Simulation summary

At the PET-OMAD-S (machine-learned potential) level, RbCuTe (P4/nmm, No. 129) (remark: without LO-TO splitting) shows a highest phonon wavenumber at q = 0 (without LO–TO splitting) of 136 cm-1.
According to PBE+D3(BJ), TaMoN2Cl2 (P-6m2, No. 187) (remark: without LO-TO splitting) has a highest phonon wavenumber at q = 0 (without LO–TO splitting) of 643 cm-1.
According to PBE, In2AlP2Sb (I-4m2, No. 119) (biaxially strained by -0.75% in the (001) plane) (remark: without LO-TO splitting) has a highest phonon wavenumber at q = 0 (without LO–TO splitting) of 369 cm-1.
According to PBEsol, CaBe2As2 (P-3m1, No. 164) (+2% strain applied along the [0001] axis) (remark: without LO-TO splitting) has a highest phonon wavenumber at q = 0 (without LO–TO splitting) of 456 cm-1.
At the SevenNet-l3i5 (machine-learned potential) level, ScLaInAlO6 (R3, No. 146) (remark: without LO-TO splitting) shows a highest phonon wavenumber at q = 0 (without LO–TO splitting) of 659 cm-1.
According to PBEsol, TaWC2 (P4/mmm, No. 123) (biaxially strained by +2.4% in the (001) plane) (remark: without LO-TO splitting) has a highest phonon wavenumber at q = 0 (without LO–TO splitting) of 653 cm-1.
At the GFN1-xTB (tight binding) level, Sn2GeSi (Pmm2, No. 25) (remark: without LO-TO splitting) shows a highest phonon wavenumber at q = 0 (without LO–TO splitting) of 345 cm-1.
At the PBEsol level, Li2SrSnS4 (I-42m) (+2.4% uniaxial strain along [100]) (remark: without LO-TO splitting) shows a highest phonon wavenumber at q = 0 (without LO–TO splitting) of 377 cm-1.
According to PET-MAD-S 1.6 (machine-learned potential), CdZn5STe5 (P3m1, No. 156) (remark: without LO-TO splitting) has a highest phonon wavenumber at q = 0 (without LO–TO splitting) of 303 cm-1.
According to PET-OMat-S (machine-learned potential), YAlN2 (I41/amd, No. 141) (remark: without LO-TO splitting) has a highest phonon wavenumber at q = 0 (without LO–TO splitting) of 630 cm-1.
According to optB88-vdW, a sheet of W2Se3S (remark: without LO-TO splitting) has a highest phonon wavenumber at q = 0 (without LO–TO splitting) of 384 cm-1.
At the CHGNet 0.3.0 (machine-learned potential) level, FePt2 (I4/mmm, No. 139) (keeping the FeNi2 lattice) (remark: without LO-TO splitting) shows a highest phonon wavenumber at q = 0 (without LO–TO splitting) of 358 cm-1.
At the Tersoff (force field) level, GeSi5 (P3m1, No. 156) (at a pressure of 3 GPa) (remark: without LO-TO splitting) shows a highest phonon wavenumber at q = 0 (without LO–TO splitting) of 547 cm-1.
According to PBE, PbTiO3 (R3m) (remark: without LO-TO splitting) has a highest phonon wavenumber at q = 0 (without LO–TO splitting) of 568 cm-1. Experiment gives PbTiO3 (tetragonal, P4mm) a highest zone-centre phonon of 794 cm⁻¹ (single crystal, A1(LO3) mode, Raman).
According to r2SCAN, Ta2O5 (Cmmm, No. 65) (biaxially strained by +2.25% in the (001) plane) (remark: without LO-TO splitting) has a highest phonon wavenumber at q = 0 (without LO–TO splitting) of 765 cm-1.
At the PBE level, CdMgS2 (P3m1, No. 156) (remark: without LO-TO splitting) shows a highest phonon wavenumber at q = 0 (without LO–TO splitting) of 316 cm-1.
At the SevenNet-l3i5 (machine-learned potential) level, CuGaS2 (P3m1, No. 156) (remark: without LO-TO splitting) shows a highest phonon wavenumber at q = 0 (without LO–TO splitting) of 366 cm-1. In the lab, CuGaS2 (chalcopyrite, I-42d) shows a highest zone-centre phonon of 372 cm⁻¹ (Raman spectroscopy).
At the PET-MAD-S 1.6 (machine-learned potential) level, MgZn (P-6m2, No. 187) (biaxially strained by +0.75% in the (0001) plane) (remark: without LO-TO splitting) shows a highest phonon wavenumber at q = 0 (without LO–TO splitting) of 258 cm-1.
At the PBE level, pyrite-type RuTe2 (remark: without LO-TO splitting) shows a highest phonon wavenumber at q = 0 (without LO–TO splitting) of 222 cm-1. In experiments on it, the highest zone-centre phonon is 247 cm⁻¹ (single crystal, 80 K, far-infrared reflectance peak).
According to MACE-MPA-0 (machine-learned potential), GdGa2AlO6 (Cm, No. 8) (remark: without LO-TO splitting) has a highest phonon wavenumber at q = 0 (without LO–TO splitting) of 745 cm-1.
According to MACE-MPA-0 (machine-learned potential), CdZnS2 (P-4m2) (-3% uniaxial strain along [100]) (remark: without LO-TO splitting) has a highest phonon wavenumber at q = 0 (without LO–TO splitting) of 297 cm-1.
According to PBEsol, tetragonal LiInO2 (remark: without LO-TO splitting) has a highest phonon wavenumber at q = 0 (without LO–TO splitting) of 544 cm-1.
According to PBEsol, HfSiC2 (P63mc, No. 186) (biaxially strained by +1.6% in the (0001) plane) (remark: without LO-TO splitting) has a highest phonon wavenumber at q = 0 (without LO–TO splitting) of 831 cm-1.
At the MACE-MPA-0+D3(BJ) (machine-learned potential) level, BaMgTi2O6 (Pmm2, No. 25) (remark: without LO-TO splitting) shows a highest phonon wavenumber at q = 0 (without LO–TO splitting) of 742 cm-1.